cubic beryllium telluride (space group #216), under biaxial strain of +1.2% in the (110) plane
functional: PET-OMAD-S (machine-learned potential)
volume: 23 Å³/atom

Zr2TiAu (space group P4/mmm), -1.6% biaxial strain in the (100) plane
functional: HSE
volume: 20 Å³/atom

rhombohedral ordered Sn$_{2.5}$Si$_{1.5}$C (space group #160)
functional: r²SCAN
volume: 20 Å³/atom

tetragonal AuRh$_2$Zr (space group #123)
functional: rev-vdW-DF2
volume: 16 Å³/atom

tetragonal NiLaY$_2$ (space group #99)
functional: vdW-DF-cx
volume: 26 Å³/atom

In4Sn (space group C2/m), -1.5% biaxial strain in the (001) plane
functional: HSE
volume: 26 Å³/atom

bcc aluminium
functional: rSCAN
volume: 16 Å³/atom
experiment: Al (Fm-3m): volume 16.60 Å³/atom (diffraction)

orthorhombic barium trisulfide (space group #41)
functional: r²SCAN
volume: 29 Å³/atom
experiment: BaS3 (P21212): volume 24.16 Å³/atom (diffraction)

cubic BAs (space group F-43m), +1% biaxial strain in the (110) plane
functional: DFT-LDA
volume: 14 Å³/atom
experiment: unstrained BAs (F-43m): volume 13.63 Å³/atom (diffraction)

tetragonal AgTiMg$_4$ (space group #123)
functional: r²SCAN+rVV10
volume: 19 Å³/atom

tetragonal AuCuCs$_2$Cl$_6$ (space group #139)
functional: GGA-PBEsol
volume: 27 Å³/atom

orthorhombic Ga$_{12}$Ru$_3$Fe (space group #38), under biaxial strain of +3.6% in the (001) plane
functional: GGA-PBEsol
volume: 18 Å³/atom

tetragonal ordered Mg$_{0.5}$Hg$_{0.5}$SnP$_2$ (space group #82), -1.6% uniaxial deformation along [001]
functional: MACE-MPA-0 (machine-learned potential)
volume: 25 Å³/atom

cubic Ti$_4$N (space group #221)
functional: r²SCAN
volume: 14 Å³/atom

cubic ordered SrBr$_{0.25}$Cl$_{1.75}$ (space group #215)
functional: PET-OMAD-S (machine-learned potential)
volume: 28 Å³/atom

10H-carborundum (space group #156), +1% uniaxial deformation along [0001]
functional: DFT-LDA
volume: 10 Å³/atom
experiment: unstrained SiC (P3m1): volume 10.34 Å³/atom (diffraction)

W3Te4 (space group P63/m), +1.5% uniaxial strain along [1-100]
functional: GGA-PBEsol
volume: 23 Å³/atom

hexagonal LaAgO$_2$ (space group #194)
functional: MACE-MPA-0 (machine-learned potential)
volume: 17 Å³/atom

rhombohedral ordered AlAs$_{0.5}$Sb$_{0.5}$ (space group #160)
functional: GGA-PBEsol
volume: 26 Å³/atom

tetragonal Zr$_3$GeO$_8$ (space group #121), under biaxial strain of +1% in the (110) plane
functional: GGA-PBEsol
volume: 11 Å³/atom
experiment: unstrained Zr3GeO8 (I-42m): volume 10.91 Å³/atom (diffraction)

monoclinic ordered Sn$_{0.375}$Si$_{0.125}$Ge$_{0.5}$ (space group #6)
functional: PET-OMat-S (machine-learned potential)
volume: 28 Å³/atom

rhombohedral BiTaNa$_2$O$_6$ (space group #146), under biaxial strain of +0.8% in the (10-10) plane
functional: MACE-MPA-0 (machine-learned potential)
volume: 13 Å³/atom

tetragonal InAuTe$_2$ (space group #122)
functional: HSE
volume: 33 Å³/atom

orthorhombic Al$_3$Au$_5$ (space group #65)
functional: r²SCAN
volume: 16 Å³/atom

rhombohedral ordered In$_{0.6}$Al$_{0.4}$As$_{0.2}$Sb$_{0.8}$ (space group #160)
functional: r²SCAN
volume: 31 Å³/atom

hexagonal SnTi (space group #194)
functional: PET-OMat-S (machine-learned potential)
volume: 22 Å³/atom

IrO2 (space group P42/mnm)
functional: r²SCAN
volume: 11 Å³/atom
experiment: volume 10.68 Å³/atom (diffraction)

Ca4N2Se (space group Cmcm)
functional: PET-OMat-S (machine-learned potential)
volume: 20 Å³/atom

trigonal MoCl$_6$ (space group #162), 2 GPa
functional: rVV10
volume: 23 Å³/atom

hexagonal PdVSi (space group #194)
functional: r²SCAN
volume: 14 Å³/atom

hexagonal Ru$_5$Mo (space group #189)
functional: PET-OMAD-S (machine-learned potential)
volume: 14 Å³/atom

RbCa2Cl5 (space group Immm), at 1.5 GPa
functional: PET-MAD-S 1.6+D3(BJ) (machine-learned potential)
volume: 25 Å³/atom